[DFT (PBEsol)] CsLaZnF₆ (cesium lanthanum zinc fluoride) (space group P312): bulk modulus = 25 GPa
[HSE06+D3(BJ)] ordered NbSe₀.₇₅S₁.₂₅ (space group Cm), Cm order with 50% unlike pairs: calculated band gap = 0.00 eV
[GFN1-xTB (tight binding)] Pt3ZrTeSe7 (space group P3m1), at 2 GPa: volume = 19.7 Å³ per atom
[EAM (force field)] Fe-Co-Ni compound FeCoNi₅ (space group R3m): bulk modulus = 168 GPa
[SevenNet-0 (machine-learned potential)] AgTeO3 (space group P21/m): bulk modulus = 54 GPa
[DFT (PBEsol)] Ru-Co-Cu-Al compound RuCoCuAl (space group P4mm): density of states within about 0.2 eV of the Fermi level = 1.169 states/eV per atom, mean Fermi velocity = 2.595 10⁵ m/s, spin polarisation near the Fermi level = -38.50 %, shear modulus (Hill average) = 83.59 GPa, Young's modulus (Hill average) = 220.6 GPa, elastic constant C11 = 238.6 GPa
[DFT (LDA)] L12 PtNi3 (space group Pm-3m), +2.4% shear strain between [110] and [001]: net moment = 0.54 μB per atom [experimental value: unstrained PtNi3 (Cu3Au type, Pm-3m): saturation moment per atom = 0.415 μB (0 K, ordered state)]
[PET-OMAD-S (machine-learned potential)] Bi₃SbTe₃ (space group P2₁/m): energy of formation = -0.09 eV per atom
[DFT (LDA)] BaCaAg₂Te₂F₂ (space group P4mm): energy of formation = -2.07 eV per atom
[HSE12+SOC] BaRh3Ge2 (space group P6/mmm) (remark: doubtful): density of states within about 0.2 eV of the Fermi level = 0.213 states/eV per atom
[optPBE-vdW] Pt₂ZrTeSe₅ (space group Cm): energy of formation = -0.61 eV per atom
[hybrid DFT (HSE06)] KGdSSe (space group R3m), on the lattice of KLaSSe: largest spin moment on one atom = 6.869 μB
[HSE06+D3] Bi₂OS₂ (space group P4/nmm), -2.25% biaxial strain in the (001) plane: lattice constant a = 3.841 Å, lattice constant c = 14.25 Å, density = 7.866 g/cm³, mean distance to the nearest neighbour = 2.473 Å, shortest distance from O to its first shell of neighbours = 2.307 Å, longest distance from O to its first shell of neighbours = 2.307 Å [experimental value: unstrained Bi2OS2 (tetragonal layered, CeOBiS2 type, P4/nmm): a = 3.961, c = 13.802 Å (300 K, synchrotron powder XRD)]
[mBJ] C₂Cl₄N₃P (space group Cmcm), +1% biaxial strain in the (001) plane: hole mass (harmonic mean over directions) = 2.708 m_e
[mTASK] K2LiScBr6 (space group P4/mbm): calculated band gap = 2.30 eV
[DFT (r2SCAN)] Zr-In-Al-Ga compound Zr₄In₂AlGa (space group Cmmm), +1% biaxial strain in the (001) plane: longest distance from Zr to its first shell of neighbours = 3.116 Å, strain normal to the (001) plane = -0.585 %
[DFT (r2SCAN)] Sr₂Mg₂ZnHg₃Si₄ (space group Cm): calculated band gap = 0.00 eV
[MACE-MPA-0 (machine-learned potential)] PbHgSTe (space group R3m), at 0.5 GPa: volume = 28.1 Å³ per atom
[PET-OMAD-S (machine-learned potential)] Hf₆C₃N (space group C2): shear modulus (Hill average) = 112.2 GPa, Young's modulus (Hill average) = 277.2 GPa, Poisson's ratio (Hill average) = 0.235, longitudinal speed of sound in a polycrystal = 5.015 km/s, transverse speed of sound in a polycrystal = 2.952 km/s, elastic Debye temperature = 399.9 K
[PET-OMat-S (machine-learned potential)] CsMg₃ZnBiAs₂ (space group Pmm2): shear modulus (Hill average) = 12.52 GPa, Young's modulus (Hill average) = 31.48 GPa, Poisson's ratio (Hill average) = 0.257, longitudinal speed of sound in a polycrystal = 2.927 km/s, transverse speed of sound in a polycrystal = 1.673 km/s, elastic Debye temperature = 179.7 K
[PET-OMAD-S (machine-learned potential)] Sr₈InN₄ (strontium indium nitride) (space group R3̄m): elastic constant C44 = 4.44 GPa, Poisson's ratio (Hill average) = 0.284
[PET-OMAD-S (machine-learned potential)] Sc-Cu-Zn compound ScCu₂Zn (space group Pm3̄m): shear modulus (Hill average) = 36.76 GPa, Young's modulus (Hill average) = 98.68 GPa, highest zone-centre vibration of the computed cell = 272.1 cm⁻¹, energy relative to the Fm-3m order = 67.06 meV/atom, Poisson's ratio (Hill average) = 0.342, longitudinal speed of sound in a polycrystal = 4.722 km/s
[DFT (PBEsol)] Ba-Sr-La-Zn compound Ba₅SrLa₂Zn₈ (space group I4/mmm) (remark: without LO-TO splitting): top optical phonon = 124 cm⁻¹
[DFT (PBEsol)] MnCoGe (space group Pnma), +1.12% shear strain between [100] and [001]: density of states within about 0.4 eV of the Fermi level = 0.618 states/eV per atom, spin polarisation near the Fermi level = -31.72 %, largest spin moment on one atom = 2.974 μB, energy relative to the unstrained cell = 0.331 meV/atom, shear stress = 0.754 GPa [experimental value: unstrained MnCoGe (Pnma): ordered moment = 3.54 μB (for Mn, 1.2 K, neutron powder diffraction)]